Sc2Ga4O9 in P63/mcm by DFT-r2SCAN → E_f -2.63 eV/atom
orthorhombic copper thorium titanium oxide (Cu2ThTi2O7) in No. 58, (011) slab by DFT-r2SCAN → surface energy γ 1.25 J m-2
hexagonal intermetallic YIr3 in No. 194 by DFT-r2SCAN → E_f -0.66 eV/atom
trigonal In2Ga2O3(AsO4)2 in No. 150 by r²SCAN+rVV10 → total magnetic moment per atom 0.00 μB per atom
monoclinic PbCu16Cd8Si7Te8S24 in No. 8, (111) slab by DFT-r2SCAN (remark: may be polar) → surface energy γ 0.46 J m-2
trigonal Rb2TlAs2Cl9 in No. 164, substitutional sulfur on the chlorine site by the study of a defect (r²SCAN+rVV10, along one configuration coordinate) → defect Huang-Rhys factor S 20.8
monoclinic CdC2O4 in No. 14 by r²SCAN+rVV10 → STH binding energy 0.70 eV, ε_STH − ε_VBM 2.37 eV
orthorhombic Ca3TeSeS in No. 44 by the study of doping limits (r²SCAN+rVV10, against HSE06's band edges) → p-type Fermi level limit above E_v -0.59 eV, E_CBM − E_pin for n-type doping -1.12 eV, max(n-type doping limit below CBM, p-type doping limit above VBM) -0.59 eV
orthorhombic potassium magnesium telluride (K2MgTe2) in No. 72 by DFT-HSE06 → calculated E_gap 3.16 eV
Ni26Bi15S16 in Pm by r²SCAN+rVV10 (remark: the magnetic order is undecided) → total magnetic moment per atom 0.00 μB per atom
triclinic CsCa4Nb5WO20 in No. 2 by DFT-r2SCAN → E_f -2.99 eV/atom
cubic Fe2GeO4 in No. 227 by r²SCAN+U, at 300 K with vibrations → V(300 K) from r2SCAN+U including phonons 10.83 Å^3/atom [lab value: volume 10.63 Å³/atom (diffraction)]
GaB26As27 in C2 by DFT-r2SCAN → E_f -0.09 eV/atom
monoclinic Be2GeSiBN5 in No. 5 by DFT-r2SCAN → E_f -1.04 eV/atom
monoclinic Rh9(NH3)2(AsS)9 in No. 4 by DFT-HSE06 → calculated E_gap 1.09 eV
rhombohedral Zr3C2Te in No. 166 by DFT-r2SCAN → bulk modulus B 163 GPa
hexagonal Gd2O3 by r²SCAN+rVV10 → calculated E_gap 4.29 eV [lab value: Gd2O3 (Ia-3): band gap 5.3 eV (approximate)]
orthorhombic scandium hafnium tantalum silicide (Sc2Hf2TaSi3) in No. 63 by DFT-PBEsol → bulk modulus B 138 GPa
orthorhombic Mg2GeTe4 in No. 62, silver in an interstitial position by r²SCAN+rVV10 → relaxation volume Ω_rel of an interstitial silver atom 13.3 Å3, Δμ_tot of the cell upon incorporation of a single Ag atom 0.00 μB
rhombohedral LiAsTeO6 in No. 146 by r²SCAN+rVV10 → bulk modulus B 155 GPa
MgGeO3 ilmenite by DFT-HSE06 → calculated E_gap 5.94 eV [lab value: MgGeO3 (Pbca): optical gap 5.68 eV (polycrystal, 295 K, diffuse reflectance)]
Mg2ZnBeSe4 in I-4 by the study of doping limits (r²SCAN, against HSE06's band edges) → p-type Fermi level limit above E_v 0.00 eV, E_CBM − E_pin for n-type doping 0.39 eV
monoclinic lithium calcium gallium nitride (LiCaGaN2) in No. 14 by r²SCAN+rVV10 → volume per atom 11.6 Å^3/atom
rhombohedral Cd6Zr7Tc(BO3)14 in No. 148 by DFT-r2SCAN → theoretical density 4.81 g/cm³, ΔE vs. competing phases 35 meV/atom, cohesive energy (E_coh) 6.36 eV/atom